Simulation summary

Measurements on Sb2SeTe2 (R-3m) find a volume of 30.32 Å³/atom (302 K, diffraction). When rhombohedral Sb$_2$SeTe$_2$ (R3m) is calculated with PBE+D3(BJ), the average volume per atom is 29.5 Å^3/atom. When Cd3SSe2 (P-3m1) is calculated with GGA-PBE, the average volume per atom is 22.5 Å^3/atom. We ran optB88-vdW on trigonal HfZrTi$_2$S$_8$ (P3m1) (+1.5% isotropic strain within the (0001) plane) and found that its average volume per atom is 21.5 Å^3/atom. When tetragonal CdZn$_4$Te$_5$ (I$\bar{4}$m2) is calculated with PET-OMAD-S (machine-learned potential), the average volume per atom is 29.2 Å^3/atom.